Calculated properties

- C2 N3 Ti4 V1 in No. 160: PBEsol E_form -1.43 eV atom⁻¹
- B1 Sc1 Se3 in No. 119, -1.5% biaxial strain in the (001) plane: PET-MAD-S 1.6 (machine-learned potential) volume 20.2 Å^3/atom
- Fe1 H1 Se2 in No. 58, +2% biaxial strain in the (001) plane: PBE maximum distance from Fe to its first-shell neighbors 2.487 Å, strain perpendicular to the (001) plane -1.239 %
- Cu1 O2 Zn1 in No. 156: SevenNet-0 (machine-learned potential) volume 12.1 Å^3/atom
- As2 Ga2 In1 Sb1 in No. 119: PBEsol (remark: without LO-TO splitting) highest Γ-point phonon frequency 238 cm⁻¹
- C2 Nb1 Si1 in No. 156, +0.75% uniaxial strain along [1-100]: CHGNet 0.3.0 (machine-learned potential) energy difference ΔE with respect to the unstrained lattice -0.015 meV/atom, applied uniaxial stress (σ > 0 for tension) 1.027 GPa
- ordered Sn0.75Ge0.25O2 in No. 12, +1.5% biaxial strain in the (001) plane: PBEsol unit-cell edge length a 9.451 Å, cell length b 6.372 Å, c-axis length 4.623 Å, ρ 6.641 g/cm^3, avg. NN distance rNN 1.977 Å, shortest bond length from Sn to its first coordination sphere 2.026 Å
- Cd2 Hg2 Te5 Zn1 in No. 44: PBE+D3 volume 33.6 Å^3/atom
- Mo2 W5 in No. 69: SevenNet-0 (machine-learned potential) volume 16.2 Å^3/atom
- Ga3AlO6 in R3, +2% biaxial strain in the (0001) plane: PET-OMat-S (machine-learned potential) energy difference ΔE with respect to the unstrained lattice 10.42 meV/atom, average in-plane stress (σxx + σyy)/2 (tensile > 0) 8.398 GPa
- Br2 Cd1, atomically thin sheet: PBE average electron effective mass 0.38 mₑ
- ordered Cd0.2Zn0.8Te in No. 160: SevenNet-l3i5+D3(BJ) (machine-learned potential) elastic modulus C44 14.23 GPa
- ordered GaAs0.25P0.75 in No. 215, -2.4% uniaxial strain along [110]: PBE average electron effective mass 0.12 mₑ
- B1 GeC: r2SCAN unit-cell edge length a 4.345 Å, ρ 6.851 g/cm^3, avg. NN distance rNN 2.173 Å
- K2PdCl4 in P4/mmm, +2.4% biaxial strain in the (100) plane: r2SCAN volume 30.2 Å^3/atom [measured: unstrained K2PdCl4 (P4/mmm): volume = 28.77 Å³/atom (diffraction)]
- Al5 Co2 in No. 194, +1.5% biaxial strain in the (0001) plane: r2SCAN strain perpendicular to the (0001) plane -0.704 %
- SnGe2SiO8 in Imm2: r2SCAN unit-cell edge length a 6.238 Å, cell length b 6.355 Å, c-axis length 5.835 Å, ρ 6.030 g/cm^3, avg. NN distance rNN 1.844 Å
- GaSbSe2Te, sheet, +3% biaxial strain in its plane: LDA (remark: doubtful) conduction band minimum below the vacuum level 5.39 eV
- PtPd2 in Fmmm: LDA (VWN) theoretical band-gap energy 0.00 eV
- Al2 As2 In1 P1 in No. 119, at 0.5 GPa: SevenNet-0 (machine-learned potential) volume 24.1 Å^3/atom
- PbCaRuO4 in I4mm: vdW-DF-cx DOS within ~0.2 eV of EF 0.466 states/eV per atom
- Mo1 Nb1 Si8 Ti2 Zr4 in No. 8, -1.6% uniaxial strain along [010]: PET-OMat-S (machine-learned potential) volume 16.2 Å^3/atom
- S1 Se2 Te1 Ti2 in No. 156, -1.5% biaxial strain in the (0001) plane: rev-vdW-DF2 DOS within ~0.2 eV of EF 0.614 states/eV per atom, energy difference ΔE with respect to the unstrained lattice 4.092 meV/atom, average in-plane stress (σxx + σyy)/2 (tensile > 0) -1.853 GPa
- O4 V1 W1 in No. 65, no spin: LDA+U DOS within ~0.4 eV of EF 0.463 states/eV per atom, ΔE with respect to the FM-initialized state 945.7 meV per V atom
- Sc6InN7 in R-3m: PBE volume 11.7 Å^3/atom
- As2 Cu3 Ni1 in No. 115: RPBE DOS within ~0.2 eV of EF 0.394 states/eV per atom
- ordered CdSe0.5Te0.5 in No. 156: r2SCAN volume 31.8 Å^3/atom
- Al2 As1 Ga2 P3 in No. 6, +1.2% biaxial strain in the (100) plane: LDA hole conductivity effective mass (directional harmonic mean) 0.269 mₑ
- In7AlN8 in Pm: PBE+D3 (remark: doubtful: it includes the strain energy of another functional's geometry) E_form -0.13 eV atom⁻¹
- ordered Ta0.5Nb0.5 in No. 129, -2% biaxial strain in the (001) plane: PBE volume 17.9 Å^3/atom
- Bi1 Li1 O6 Ti2 in No. 123: SevenNet-0+D3(BJ) (machine-learned potential) E_form -2.45 eV atom⁻¹
- C1 Ge2 in No. 164: r2SCAN DOS within ~0.2 eV of EF 0.195 states/eV per atom